Simulation summary

crystal, space group, system, method, remark, result, lab value
PtMgBaGe2(100) slab, I-4m2, slab thickness = 8.8 Å, r2SCAN meta-GGA, -, DOS within ~0.2 eV of EF 0.471 states/eV per atom, -
Pd(0001) slab, R-3m, slab thickness = 13.6 Å, HSE06 hybrid DFT, -, DOS within ~0.2 eV of EF 1.491 states/eV per atom, -
PdAu4Ag4, I4/mmm, "(110) surface, 12.2 Å film", r2SCAN+SOC, -, DOS within ~0.2 eV of EF 0.255 states/eV per atom, -
β-InSe, P63/mmc, -, r2SCAN+D3(BJ), -, a 4.021 angstrom; c 17.04 angstrom, "a = 4, c = 16.62 Å (powder, X-ray diffraction)"
Zr6N6TeS2, P-31m, -, GGA-PBEsol, doubtful: the gap is so narrow that the bands may be inverted, me* 0.41 m_e, -
Ag2Cs3Cl3Br2(100) slab, I4/mmm, slab thickness = 7.7 Å, HSE06 hybrid DFT, -, specific surface energy 0.13 J/m^2, -
BiSnSr2O6, Fm-3m, -, MACE-MPA-0 (machine-learned potential), -, maximum phonon frequency at Γ (simulation cell) 706.4 1/cm, -
Pt3Cu, R-3m, "(11-20) surface, 6.8 Å film", r2SCAN meta-GGA, -, electron work function 4.78 eV, -
In2GaP2Sb, Cm, "Sn substituting for In (next to 3 P and 1 Sb), 1 in 12", r2SCAN+SOC, doubtful, substitutional energy 1.29 eV, -
Sn2CaSe3, C2/m, -, GGA-PBEsol, doubtful: it relaxed to a cell whose proportions differ from the given one's by over 8%, enthalpy of formation -0.95 eV/atom, -
Na3H2I, -, "(100) film, thickness ≈ 9 Å, indices referred to the ordered cell", r2SCAN meta-GGA, -, conduction band minimum below the vacuum level 0.86 eV, -
Zn2PdMg5, Fmmm, "copper dopant on a palladium site (Cu(Pd)), 1 out of 4", optB88-vdW, doubtful, DOS within ~0.4 eV of EF 0.305 states/eV per atom, -
Ta5S8, -, "molybdenum dopant on a tantalum site (Mo(Ta)) (site 1 of 3) in a sheet, 1 out of 10", r2SCAN meta-GGA, -, a 3.269 angstrom; cell parameter along the b axis 5.786 angstrom; vertical distance between the top and bottom atoms 9.475 angstrom; average bond length at the dopant site (6 nearest neighbors) 2.468 angstrom; per-atom area change ΔA/A0 0.170 %, -
NbHf6C4N3, Cm, "neutral nitrogen-site vacancy (V(N)) (site 2 of 3), supercell of 42 atoms", GGA-PBEsol, -, DOS within ~0.4 eV of EF 0.221 states/eV per atom, -
Pt3S2Se2Te2, P3m1, "arsenic dopant on a sulfur site (As(S)) (site 2 of 2), 1 out of 8", r2SCAN+SOC, -, DOS within ~0.4 eV of EF 0.258 states/eV per atom, -
6H-RuBaO3, P63/mmc, "yttrium dopant on a barium site (Y(Ba)) (site 1 of 2), 1 out of 6", SevenNet-0 (machine-learned potential), -, substitutional energy -1.11 eV, -